DFT results

With hybrid DFT (HSE06), we obtain for tetragonal strontium molybdate (pressure: 4 GPa) a V/N of 14.1 A^3/atom. Experimentally, SrMoO4 (I41/a) at ambient pressure has a volume of 14.64 Å³/atom (298 K, diffraction). Calculations on cubic LaAlF6 [Fm-3m] (+2% strain along the [110] axis, no transverse cell relaxation) with EV93 yield a calculated Eg^dir of 6.093 eV. Calculations on orthorhombic POI3 [Pmn2_1] (under uniaxial strain of +0.5% in the [001] direction) with DD-RSH-CAM (remark: doubtful: the differences between the cells may be largely numerical noise or rounding) yield a calculated Eg^dir of 4.552 eV. Calculations on triclinic ordered AgSn1.5Si0.5As3 [P1] with DFT (PBEsol) yield a V/N of 25.9 A^3/atom. With DFT (PBEsol), we obtain for cubic Pd7Au [Fm-3m] a V/N of 14.8 A^3/atom. With DFT (PBEsol), we obtain for orthorhombic TbPtC2 [Amm2] a density of 11.58 g/cm³, a mean nearest-neighbour distance of 1.883 angstrom, a cell parameter a of 3.593 angstrom, a b of 4.692 angstrom, a cell parameter along the c axis of 6.431 angstrom and a mean distance d_avg of the 4 nearest atoms from the Pt site of 2.085 angstrom. Calculations on Ba2FeTaO6 [P4/mmm] with DFT (r2SCAN) (remark: not the ground state) yield a mean density of states in a window of roughly ±0.2 eV centred on EF of 0.154 states/eV per atom and a spin polarization around the Fermi energy of -71.11 %. Calculations on orthorhombic Ti3VO8 [C222] ((100) biaxial strain, ε = -1.5%) with DFT (PBEsol) yield a V/N of 11.0 A^3/atom. Calculations on AuInS2 [I-42d] with DFT (PBEsol) yield a V/N of 23.7 A^3/atom. Calculations on BiTlF6 [Fm-3m] (+2.4% uniaxial strain along [001], other dimensions held) with hybrid DFT (HSE06) yield a mean nearest-neighbour distance of 2.188 angstrom, a shortest F nearest-neighbour distance of 2.162 angstrom and a distance from fluorine to the furthest atom in its first coordination sphere of 2.300 angstrom. With DFT (PBEsol), we obtain for rhombohedral ScBiS3 [R3c] a heat of formation of -1.14 eV/atom. With GAM, we obtain for orthorhombic Cd2HgO3 [Imm2] a V/N of 18.2 A^3/atom. With DFT (PBEsol), we obtain for trigonal germanium carbide [P3m1] a V/N of 11.9 A^3/atom. Calculations on tetragonal Sc4CGa2 [I4/mmm] with DFT (r2SCAN) yield a density of 4.066 g/cm³, a mean nearest-neighbour distance of 2.395 angstrom, a cell parameter a of 4.478 angstrom, a cell parameter along the c axis of 13.50 angstrom and an average first-shell bond length around the Sc site of 2.244 angstrom. Calculations on cubic Zn4N [Pm-3m] with DFT (PBEsol) yield a mean density of states in a window of roughly ±0.2 eV centred on EF of 0.331 states/eV per atom. With hybrid DFT (HSE06), we obtain for hexagonal KYbS2 [P6_3/mmc] a V/N of 24.9 A^3/atom. When KYbS2 (R-3m) is measured, the volume is 24.70 Å³/atom (301 K, diffraction). Calculations on orthorhombic ordered Si0.5Ge0.375Sn0.125 [Pmm2] ((010) biaxial strain, ε = +4.5%) with GFN1-xTB (tight binding) yield a lowest q = 0 optical phonon frequency ν_opt (minus sign if imaginary) of 53.92 cm⁻¹. With DFT (PBEsol), we obtain for Gd2Mn2O7 [C2/m] (-3.6% uniaxial strain along [100], other dimensions held) a mean nearest-neighbour distance of 1.840 angstrom, a shortest Gd nearest-neighbour distance of 2.226 angstrom and a distance from gadolinium to the furthest atom in its first coordination sphere of 2.278 angstrom. With DFT (PBEsol), we obtain for rhombohedral MnPd2Al4 [R-3m] (magnetic ordering: ferromagnetic) a mean density of states in a window of roughly ±0.4 eV centred on EF of 0.544 states/eV per atom, a spin polarization around the Fermi energy of -55.05 % and a largest on-site spin moment of 2.023 Bohr magnetons. With DFT (LDA), we obtain for hexagonal FeN3O3Br [P6_3mc] (pressure: 1 GPa) a V/N of 15.1 A^3/atom. With r2SCAN+rVV10, we obtain for Mo2VS6 [C2/m] a magnetic moment of 0.07 μ_B/atom. With DFT (r2SCAN), we obtain for tetragonal ordered W0.5Mo0.5Ge0.5Si1.5 [P4mm] a mean density of states in a window of roughly ±0.2 eV centred on EF of 0.077 states/eV per atom. Calculations on triclinic C16H2Br2F10N4 [P-1] (pressure: 6 GPa) with HSE06+D3 yield a calculated Eg^dir of 2.523 eV and an orientationally averaged effective hole mass (harmonic average) of 1.854 m₀. With DFT (PBEsol), we obtain for AuCuFe2O4 [P-6m2] (remark: doubtful: it relaxed to a cell whose proportions differ from the given one's by over 8%) a heat of formation of -0.93 eV/atom. Calculations on tetragonal Fe7Au9 [I4/mmm] with DFT (r2SCAN) (remark: not the ground state) yield a calculated energy gap of 0.00 eV. Calculations on rhombohedral Y3C2 [R-3m] with DFT (PBEsol) yield a V/N of 20.6 A^3/atom. With ωB97X, we obtain for rhombohedral RbAuF6 [R-3m] a calculated energy gap of 9.84 eV. With DFT (r2SCAN), we obtain for cubic Laves phase NbCo2 a cell parameter a of 6.674 angstrom, a density of 9.418 g/cm³ and a mean nearest-neighbour distance of 2.495 angstrom. As measured, it has a = 6.758 Å (C15 Cu2Mg type). Calculations on C9H9NO2 [P-1] (+2.4% biaxial strain in the (001) plane) with r2SCAN+D3(BJ)-ATM yield a calculated energy gap of 3.16 eV. Calculations on tetragonal Fe5Co2Pd [I-4m2] (+1.5% (001) biaxial strain, out-of-plane dimension fixed) with DFT (PBEsol) (remark: doubtful) yield an E(ε) − E(0) of 5.748 meV per atom. With r2SCAN-L, we obtain for cubic CrFe2Al [F-43m] a magnetic moment of 1.73 μ_B/atom. As measured, CrFe2Al (Fm-3m) has a saturation moment per atom of 0.3952 μB (2 K, SQUID). With SOGGA, we obtain for rhombohedral La4Zn3 [R-3] a calculated energy gap of 0.00 eV.